Relaxed structures from a DFT study of Gd on Ge's site in GeO2 (P3121)

They can include metastable forms and reference structures, such as a clean host or a free molecule. Learned potentials proposed many of the starting structures, and made any amorphous part.

A periodic cell (1 Gd, 23 Ge and 48 O atoms, net moment 1 μB), relaxed in DD-RSH-CAM with forces of up to 0.17 eV/Å left:
72
Lattice="-4.9875 -8.6387 0 -9.9751 0 0 0 0 -11.3487" pbc="T T T"
Ge -11.042 -2.111 -11.288
O -6.633 -0.32 -11.103
O -4.341 -4.458 -10.98
O -9.208 -4.849 -10.739
O -1.589 -0.577 -10.732
O -4.154 -6.988 -10.152
O -8.601 -7.413 -10.046
O -11.26 -3.25 -10.013
O -6.19 -2.777 -10.03
Gd -8.08 -0.058 -9.606
Ge -7.565 -8.636 -9.457
Ge -5.246 -4.127 -9.546
Ge -10.222 -4.474 -9.411
O -11.18 -5.835 -8.903
O -6.271 -5.366 -8.925
O -9.14 -1.646 -8.759
O -3.613 -1.204 -8.836
O -6.584 -8.046 -8.181
O -4.216 -3.797 -8.204
O -9.361 -4.185 -7.942
O -11.568 -8.266 -7.809
Ge -6.046 -6.508 -7.663
Ge -8.772 -2.629 -7.453
Ge -3.627 -2.332 -7.548
Ge -10.962 -6.619 -7.396
O -4.414 -6.772 -7.144
O -7.096 -2.68 -7.026
O -9.361 -6.889 -6.924
O -2.063 -2.64 -6.919
O -4.608 -1.72 -6.279
O -6.881 -6.004 -6.231
O -11.953 -6.067 -6.127
O -9.497 -2.014 -6.017
Ge -3.638 -6.259 -5.691
Ge -6.208 -1.99 -5.724
Ge -8.459 -6.235 -5.604
Ge -11.141 -2.067 -5.57
O -4.233 -4.754 -5.154
O -6.857 -0.496 -5.174
O -1.685 -0.501 -5.119
O -9.166 -4.777 -5.047
O -13.785 -7.402 -4.424
O -8.582 -7.339 -4.301
O -6.205 -3.004 -4.341
O -11.266 -3.131 -4.229
Ge -5.208 -4.286 -3.812
Ge -7.786 -0.011 -3.803
Ge -2.64 -0.019 -3.778
Ge -10.172 -4.349 -3.709
O -6.288 -5.533 -3.332
O -3.608 -1.329 -3.27
O -11.164 -5.638 -3.199
O -8.766 -1.26 -3.151
O -11.78 -8.157 -2.5
O -4.185 -3.873 -2.495
O -6.668 -8.167 -2.445
O -9.193 -3.865 -2.382
Ge -6.152 -6.6 -1.988
Ge -3.51 -2.401 -1.928
Ge -11.185 -6.693 -1.839
Ge -8.55 -2.367 -1.848
O -4.506 -6.651 -1.551
O -6.912 -2.602 -1.413
O -9.576 -6.941 -1.298
O -1.906 -2.631 -1.35
O -12.078 -5.981 -0.551
O -7.042 -6.038 -0.633
O -4.372 -1.728 -0.615
O -9.4 -1.835 -0.423
Ge -3.778 -6.013 -0.123
Ge -6.016 -1.834 -0.139
Ge -8.614 -6.328 -0.022

A periodic cell (1 Gd, 23 Ge and 48 O atoms, charge -1), relaxed in DD-RSH-CAM with forces of up to 0.16 eV/Å left:
72
Lattice="-4.9875 -8.6387 0 -9.9751 0 0 0 0 -11.3487" pbc="T T T"
Ge -11.038 -2.135 -11.265
O -6.648 -0.3 -11.148
O -4.368 -4.479 -10.992
O -9.207 -4.848 -10.704
O -1.597 -0.594 -10.738
O -8.586 -7.417 -10.059
O -4.119 -6.99 -10.084
O -11.268 -3.279 -10
O -6.194 -2.776 -10.046
Ge -5.255 -4.127 -9.553
Gd -7.938 -0.012 -9.466
Ge -2.571 0 -9.461
Ge -10.24 -4.508 -9.363
O -11.185 -5.855 -8.875
O -6.283 -5.357 -8.919
O -3.594 -1.226 -8.864
O -9.122 -1.654 -8.826
O -6.59 -8.042 -8.182
O -4.223 -3.79 -8.212
O -9.349 -4.165 -7.924
O -11.644 -8.338 -7.784
Ge -6.056 -6.501 -7.652
Ge -3.629 -2.327 -7.558
Ge -8.765 -2.598 -7.486
Ge -11.035 -6.822 -7.427
O -4.437 -6.761 -7.123
O -7.099 -2.684 -7.02
O -9.388 -6.909 -6.946
O -2.061 -2.617 -6.933
O -4.591 -1.724 -6.276
O -6.913 -6.001 -6.236
O -11.915 -6.04 -6.144
O -9.498 -1.964 -6.052
Ge -13.555 -6.262 -5.711
Ge -6.206 -1.959 -5.745
Ge -8.508 -6.24 -5.648
Ge -11.134 -2.05 -5.586
O -4.205 -4.762 -5.162
O -9.163 -4.772 -5.053
O -6.801 -0.495 -5.096
O -1.686 -0.49 -5.117
O -13.766 -7.388 -4.419
O -6.192 -3.012 -4.38
O -8.594 -7.325 -4.313
O -11.255 -3.116 -4.246
Ge -12.77 -8.637 -3.785
Ge -7.637 -8.636 -3.787
Ge -5.19 -4.281 -3.839
Ge -10.18 -4.354 -3.73
O -6.26 -5.521 -3.319
O -3.598 -1.315 -3.264
O -11.18 -5.624 -3.189
O -8.775 -1.249 -3.148
O -11.786 -8.142 -2.477
O -6.677 -8.144 -2.454
O -4.17 -3.865 -2.517
O -9.193 -3.873 -2.409
Ge -6.143 -6.588 -1.98
Ge -8.563 -2.376 -1.859
Ge -3.509 -2.398 -1.927
Ge -11.194 -6.679 -1.824
O -4.51 -6.684 -1.507
O -6.922 -2.603 -1.428
O -9.578 -6.911 -1.296
O -1.915 -2.636 -1.335
O -12.086 -5.952 -0.55
O -7.048 -6.021 -0.634
O -4.39 -1.731 -0.629
O -9.416 -1.877 -0.442
Ge -6.038 -1.817 -0.152
Ge -3.775 -6.044 -0.076
Ge -8.618 -6.311 -0.011

A periodic cell (1 Gd, 23 Ge and 48 O atoms, net moment 1 μB), relaxed in DD-RSH-CAM with forces of up to 0.13 eV/Å left:
72
Lattice="-4.9875 -8.6387 0 -9.9751 0 0 0 0 -11.3487" pbc="T T T"
Ge -11.034 -2.109 -11.289
O -6.598 -0.304 -11.104
O -4.355 -4.453 -10.988
O -9.176 -4.83 -10.726
O -1.567 -0.575 -10.718
O -4.149 -6.97 -10.125
O -8.599 -7.41 -10.048
O -11.257 -3.258 -10.028
O -6.179 -2.771 -10.031
Gd -8.156 -0.119 -9.701
Ge -5.248 -4.131 -9.544
Ge -2.584 0 -9.459
Ge -10.21 -4.466 -9.407
O -11.176 -5.827 -8.925
O -6.288 -5.356 -8.921
O -9.162 -1.704 -8.764
O -3.613 -1.216 -8.848
O -6.593 -8.048 -8.184
O -4.214 -3.802 -8.202
O -11.622 -8.27 -7.898
O -9.374 -4.207 -7.913
Ge -6.072 -6.504 -7.66
Ge -3.629 -2.334 -7.551
Ge -10.998 -6.641 -7.433
Ge -8.776 -2.651 -7.433
O -4.449 -6.771 -7.129
O -7.099 -2.701 -7.011
O -9.408 -6.922 -6.918
O -2.063 -2.629 -6.92
O -4.61 -1.722 -6.281
O -11.966 -6.09 -6.15
O -6.922 -6.003 -6.239
O -9.499 -1.997 -6.012
Ge -3.646 -6.261 -5.695
Ge -6.206 -1.999 -5.718
Ge -8.498 -6.242 -5.616
Ge -11.145 -2.051 -5.57
O -4.225 -4.749 -5.152
O -6.855 -0.499 -5.18
O -9.178 -4.774 -5.053
O -1.691 -0.484 -5.122
O -13.778 -7.39 -4.412
O -8.602 -7.334 -4.3
O -6.2 -3.006 -4.332
O -11.264 -3.113 -4.228
Ge -12.759 -8.637 -3.806
Ge -5.194 -4.284 -3.805
Ge -2.649 -0.006 -3.782
Ge -10.171 -4.332 -3.709
O -6.266 -5.534 -3.321
O -3.605 -1.328 -3.279
O -11.167 -5.614 -3.192
O -8.753 -1.243 -3.143
O -11.756 -8.145 -2.509
O -4.166 -3.872 -2.491
O -6.678 -8.161 -2.446
O -9.184 -3.847 -2.387
Ge -6.144 -6.602 -1.98
Ge -3.491 -2.396 -1.935
Ge -11.18 -6.677 -1.839
Ge -8.536 -2.354 -1.844
O -4.504 -6.679 -1.524
O -6.898 -2.581 -1.407
O -1.884 -2.613 -1.365
O -9.57 -6.915 -1.297
O -12.08 -5.961 -0.561
O -7.034 -6.035 -0.627
O -4.345 -1.721 -0.62
O -9.384 -1.817 -0.413
Ge -3.774 -6.007 -0.108
Ge -5.986 -1.821 -0.136
Ge -8.607 -6.316 -0.016

A periodic cell (24 Ge and 48 O atoms), relaxed in DD-RSH-CAM with forces of up to 0.11 eV/Å left:
72
Lattice="-4.9875 -8.6387 0 -9.9751 0 0 0 0 -11.3487" pbc="T T T"
Ge -13.593 -6.303 -11.343
Ge -8.594 -6.288 -11.345
Ge -11.088 -1.981 -11.344
Ge -6.091 -1.972 -11.341
O -9.19 -4.783 -10.783
O -4.22 -4.798 -10.79
O -6.698 -0.464 -10.795
O -1.718 -0.474 -10.794
O -13.681 -7.382 -10.009
O -8.681 -7.372 -10.015
O -11.184 -3.055 -10.006
O -6.172 -3.035 -9.998
Ge -10.179 -4.328 -9.452
Ge -7.681 -0.013 -9.459
Ge -2.692 -0.007 -9.458
Ge -5.183 -4.322 -9.45
O -11.167 -5.618 -8.914
O -6.194 -5.592 -8.896
O -8.67 -1.302 -8.915
O -3.688 -1.288 -8.906
O -11.71 -8.186 -8.111
O -6.713 -8.173 -8.119
O -9.22 -3.865 -8.103
O -4.204 -3.865 -8.114
Ge -11.095 -6.682 -7.567
Ge -6.112 -6.671 -7.56
Ge -8.598 -2.361 -7.564
Ge -3.606 -2.356 -7.563
O -9.491 -6.913 -7.012
O -4.507 -6.902 -7.008
O -6.992 -2.596 -7.011
O -2.001 -2.578 -7.006
O -11.982 -6.063 -6.232
O -7.002 -6.063 -6.222
O -9.481 -1.733 -6.229
O -4.501 -1.747 -6.229
Ge -13.586 -6.293 -5.676
Ge -8.607 -6.3 -5.671
Ge -11.084 -1.963 -5.672
Ge -6.105 -1.981 -5.674
O -9.221 -4.8 -5.119
O -4.212 -4.788 -5.12
O -6.715 -0.478 -5.126
O -1.718 -0.46 -5.119
O -13.663 -7.364 -4.335
O -8.69 -7.376 -4.334
O -6.189 -3.053 -4.335
O -11.161 -3.029 -4.327
Ge -10.174 -4.315 -3.774
Ge -5.186 -4.327 -3.781
Ge -7.674 -0.002 -3.783
Ge -2.696 -0.008 -3.78
O -11.192 -5.568 -3.205
O -6.182 -5.609 -3.233
O -8.676 -1.267 -3.21
O -3.688 -1.293 -3.232
O -11.671 -8.17 -2.461
O -6.72 -8.181 -2.436
O -9.18 -3.857 -2.449
O -4.219 -3.864 -2.438
Ge -11.092 -6.665 -1.887
Ge -6.106 -6.678 -1.89
Ge -8.588 -2.354 -1.882
Ge -3.603 -2.362 -1.89
O -9.484 -6.882 -1.34
O -4.501 -6.911 -1.337
O -6.982 -2.582 -1.329
O -1.996 -2.588 -1.338
O -11.985 -6.084 -0.539
O -6.988 -6.064 -0.549
O -9.48 -1.758 -0.54
O -4.483 -1.753 -0.545

A periodic cell (1 Gd, 23 Ge and 48 O atoms, charge +3), relaxed in HSE06 with forces of up to 0.57 eV/Å left:
72
Lattice="-4.9875 -8.6387 0 -9.9751 0 0 0 0 -11.3487" pbc="T T T"
Ge -8.597 -6.264 -11.338
Ge -1.163 -1.962 -11.331
O -4.111 -4.923 -10.806
O -9.227 -4.725 -10.836
O -1.775 -0.429 -10.788
O -6.486 -0.434 -10.734
O -7.918 -0.223 -10.52
O -13.081 -7.537 -10.147
O -6.136 -3.039 -10.119
O -8.828 -7.363 -9.995
O -11.25 -2.974 -9.918
Ge -5.209 -4.466 -9.574
Ge -7.762 -8.61 -9.45
Ge -10.235 -4.315 -9.483
O -6.28 -5.686 -9
O -11.301 -5.555 -8.943
O -3.903 -1.247 -8.883
Gd -6.331 -1.219 -8.481
O -9.099 -3.857 -8.21
O -4.356 -3.908 -8.147
O -6.828 -8.221 -8.032
O -11.902 -8.083 -7.776
Ge -6.137 -6.687 -7.571
Ge -3.64 -2.45 -7.591
Ge -11.241 -6.548 -7.516
O -9.557 -6.796 -7.055
O -4.511 -6.877 -7.036
O -2.07 -2.582 -6.965
O -7.175 -2.67 -6.751
Ge -8.829 -3.239 -6.65
O -4.825 -1.67 -6.516
O -7.026 -5.915 -6.266
O -12.034 -5.731 -6.197
O -9.616 -1.817 -6.087
Ge -8.618 -6.283 -5.726
Ge -3.657 -6.178 -5.685
Ge -1.305 -1.838 -5.581
O -9.201 -4.529 -5.355
Ge -6.155 -1.996 -5.411
O -4.361 -4.668 -5.169
O -1.863 -0.275 -5.152
O -6.716 -0.429 -5.008
O -13.711 -7.228 -4.295
O -8.764 -7.177 -4.26
O -11.421 -2.994 -4.276
O -6.285 -3.075 -4.103
Ge -10.303 -4.226 -3.834
Ge -12.76 -8.548 -3.713
Ge -7.79 -8.526 -3.718
Ge -5.225 -4.407 -3.688
O -11.061 -5.723 -3.503
O -3.773 -1.295 -3.363
O -6.226 -5.713 -3.18
O -8.847 -1.195 -3.239
O -9.225 -3.867 -2.548
O -11.733 -8.179 -2.35
O -4.183 -3.935 -2.382
O -6.802 -8.257 -2.329
Ge -10.977 -6.649 -2.012
Ge -3.55 -2.368 -1.993
Ge -8.709 -2.324 -1.928
Ge -6.1 -6.757 -1.79
O -7.041 -2.602 -1.487
O -9.373 -6.901 -1.42
O -1.936 -2.578 -1.417
O -4.456 -7.101 -1.333
O -11.894 -5.824 -0.787
O -4.435 -1.705 -0.626
O -9.481 -1.823 -0.469
O -6.923 -6.057 -0.424
Ge -6.068 -2.018 -0.23
Ge -13.405 -6.362 -0.148

A periodic cell (1 Gd, 23 Ge and 48 O atoms, charge +1), relaxed in r2SCAN with forces of up to 0.18 eV/Å left:
72
Lattice="-4.9875 -8.6387 0 -9.9751 0 0 0 0 -11.3487" pbc="T T T"
Ge -8.488 -6.204 -11.336
Ge -11.046 -2.07 -11.27
O -12.913 -8.32 -10.867
O -9.147 -4.678 -10.788
O -6.507 -0.08 -10.774
O -1.418 -0.45 -10.608
O -5.94 -3.163 -10.298
O -4.218 -5.92 -10.171
O -8.681 -7.329 -9.989
O -11.38 -3.219 -9.975
Ge -5.149 -4.497 -9.498
Ge -7.659 -8.627 -9.44
Ge -10.266 -4.482 -9.424
O -11.248 -5.906 -9.1
O -8.871 -1.825 -8.99
O -3.764 -1.247 -8.932
Gd -14.037 -8.381 -8.796
O -6.519 -5.353 -8.78
O -6.508 -8.091 -8.156
O -4.086 -3.974 -8.195
O -12.151 -8.223 -7.866
O -9.408 -4.27 -7.884
Ge -11.201 -6.819 -7.574
Ge -3.631 -2.388 -7.584
Ge -8.68 -2.701 -7.505
Ge -6.299 -6.461 -7.437
O -4.57 -6.721 -7.065
O -1.956 -2.522 -7.08
O -9.528 -7.064 -7.013
O -7.009 -2.841 -6.96
O -11.939 -5.829 -6.271
O -9.46 -1.638 -6.268
O -4.527 -1.744 -6.219
O -7.104 -5.991 -5.99
Ge -3.586 -6.103 -5.673
Ge -6.184 -1.961 -5.67
Ge -1.146 -1.811 -5.684
Ge -8.821 -6.222 -5.637
O -9.3 -4.58 -5.234
O -6.731 -0.36 -5.183
O -1.801 -0.232 -5.241
O -4.276 -4.579 -5.137
O -13.744 -7.239 -4.344
O -8.897 -7.241 -4.194
O -6.321 -2.919 -4.187
O -11.291 -2.818 -4.242
Ge -12.702 -8.551 -3.793
Ge -7.769 -8.541 -3.8
Ge -10.246 -4.159 -3.81
Ge -5.258 -4.227 -3.701
O -11.232 -5.55 -3.381
O -3.767 -1.293 -3.361
O -8.825 -1.17 -3.257
O -6.265 -5.594 -3.246
O -6.757 -8.23 -2.382
O -11.666 -8.144 -2.406
O -9.174 -3.869 -2.441
O -4.299 -3.831 -2.259
Ge -10.9 -6.607 -2.017
Ge -6.059 -6.692 -1.892
Ge -8.592 -2.293 -1.918
Ge -3.605 -2.245 -1.892
O -4.358 -6.99 -1.527
O -9.259 -6.84 -1.449
O -1.962 -2.555 -1.362
O -6.903 -2.392 -1.444
O -11.778 -5.865 -0.641
O -4.396 -1.418 -0.534
O -6.783 -6.04 -0.414
O -9.403 -1.802 -0.445
Ge -13.277 -6.609 -0.185
Ge -6.056 -1.77 -0.041

A periodic cell (1 Gd, 23 Ge and 48 O atoms, charge +3), relaxed in DD-RSH-CAM with forces of up to 0.16 eV/Å left:
72
Lattice="-4.9875 -8.6387 0 -9.9751 0 0 0 0 -11.3487" pbc="T T T"
Ge -8.6 -6.284 -11.336
Ge -1.16 -1.986 -11.323
O -4.107 -5.003 -10.768
O -9.212 -4.78 -10.78
O -6.514 -0.476 -10.747
O -1.785 -0.501 -10.731
O -7.9 -0.234 -10.546
O -13.019 -7.566 -10.221
O -6.075 -3.043 -10.155
O -8.792 -7.394 -10.028
O -11.19 -3.016 -9.949
Ge -5.179 -4.456 -9.581
Ge -10.214 -4.338 -9.464
Ge -7.759 -8.616 -9.44
O -6.256 -5.622 -8.97
O -11.265 -5.552 -8.902
O -3.889 -1.211 -8.832
Gd -6.347 -1.235 -8.483
O -9.148 -3.862 -8.167
O -4.335 -3.848 -8.202
O -6.836 -8.154 -8.065
O -11.861 -8.081 -7.808
Ge -6.158 -6.648 -7.584
Ge -3.658 -2.423 -7.578
Ge -11.247 -6.553 -7.508
O -9.599 -6.778 -6.997
O -4.565 -6.83 -7.015
O -2.128 -2.553 -6.914
O -7.228 -2.672 -6.727
Ge -8.851 -3.268 -6.627
O -4.88 -1.728 -6.531
O -7.072 -5.909 -6.307
O -12.075 -5.782 -6.215
O -9.658 -1.882 -6.069
Ge -8.623 -6.278 -5.721
Ge -3.677 -6.191 -5.685
Ge -1.319 -1.865 -5.558
O -9.198 -4.54 -5.351
Ge -6.189 -2.021 -5.43
O -4.356 -4.709 -5.133
O -1.854 -0.32 -5.117
O -6.736 -0.477 -5.008
O -13.681 -7.259 -4.337
O -8.697 -7.171 -4.277
O -11.4 -3.02 -4.279
O -6.241 -3.082 -4.13
Ge -10.276 -4.217 -3.838
Ge -12.741 -8.548 -3.735
Ge -7.764 -8.516 -3.719
Ge -5.201 -4.388 -3.68
O -10.985 -5.709 -3.492
O -3.732 -1.255 -3.327
O -8.805 -1.167 -3.22
O -6.177 -5.668 -3.133
O -9.214 -3.808 -2.587
O -6.802 -8.199 -2.35
O -11.72 -8.136 -2.41
O -4.174 -3.872 -2.41
Ge -10.978 -6.636 -2.027
Ge -3.555 -2.333 -1.987
Ge -8.712 -2.297 -1.938
Ge -6.102 -6.735 -1.788
O -7.075 -2.569 -1.466
O -9.41 -6.868 -1.392
O -1.978 -2.546 -1.377
O -4.485 -7.076 -1.315
O -11.935 -5.846 -0.842
O -4.475 -1.705 -0.659
O -9.519 -1.823 -0.515
O -6.952 -6.087 -0.441
Ge -13.402 -6.388 -0.164
Ge -6.077 -2.024 -0.239

A periodic cell (1 Gd, 23 Ge and 48 O atoms, charge +1), relaxed in r2SCAN with forces of up to 0.17 eV/Å left:
72
Lattice="-4.9875 -8.6387 0 -9.9751 0 0 0 0 -11.3487" pbc="T T T"
Ge -8.492 -6.208 -11.345
Ge -11.046 -2.062 -11.263
O -12.94 -8.292 -10.839
O -9.159 -4.682 -10.804
O -6.532 -0.058 -10.81
O -1.406 -0.441 -10.593
O -5.957 -3.109 -10.254
O -4.219 -5.865 -10.195
O -8.676 -7.324 -9.989
O -11.369 -3.208 -9.963
Ge -5.158 -4.467 -9.503
Ge -7.651 -8.616 -9.43
Ge -10.264 -4.485 -9.427
O -11.249 -5.905 -9.102
O -8.852 -1.836 -8.991
O -3.75 -1.24 -8.925
Gd -14.039 -8.402 -8.777
O -6.518 -5.349 -8.793
O -6.498 -8.082 -8.151
O -4.098 -3.966 -8.191
O -12.143 -8.227 -7.868
O -9.397 -4.286 -7.888
Ge -11.198 -6.818 -7.576
Ge -3.629 -2.385 -7.581
Ge -8.671 -2.716 -7.506
Ge -6.28 -6.447 -7.444
O -4.553 -6.713 -7.069
O -1.956 -2.537 -7.069
O -9.523 -7.068 -7.015
O -7.003 -2.862 -6.951
O -11.93 -5.828 -6.266
O -9.46 -1.646 -6.276
O -4.525 -1.739 -6.217
O -7.096 -5.986 -6
Ge -3.578 -6.1 -5.672
Ge -6.181 -1.967 -5.67
Ge -1.142 -1.822 -5.678
Ge -8.811 -6.226 -5.642
O -9.304 -4.586 -5.238
O -6.737 -0.365 -5.193
O -1.79 -0.24 -5.24
O -4.262 -4.575 -5.127
O -13.742 -7.244 -4.349
O -8.889 -7.243 -4.197
O -6.314 -2.913 -4.178
O -11.29 -2.828 -4.235
Ge -12.705 -8.561 -3.801
Ge -7.764 -8.545 -3.803
Ge -10.253 -4.178 -3.813
Ge -5.255 -4.226 -3.697
O -11.233 -5.574 -3.385
O -3.759 -1.3 -3.363
O -6.265 -5.595 -3.251
O -8.826 -1.183 -3.267
O -11.67 -8.166 -2.41
O -6.754 -8.231 -2.384
O -9.187 -3.882 -2.439
O -4.305 -3.833 -2.248
Ge -10.905 -6.629 -2.015
Ge -6.058 -6.691 -1.896
Ge -8.6 -2.305 -1.926
Ge -3.617 -2.241 -1.886
O -4.351 -6.98 -1.536
O -9.26 -6.856 -1.454
O -6.914 -2.418 -1.434
O -1.981 -2.559 -1.336
O -11.775 -5.873 -0.643
O -9.41 -1.796 -0.46
O -4.422 -1.402 -0.546
O -6.786 -6.038 -0.42
Ge -13.286 -6.591 -0.185
Ge -6.08 -1.755 -0.043
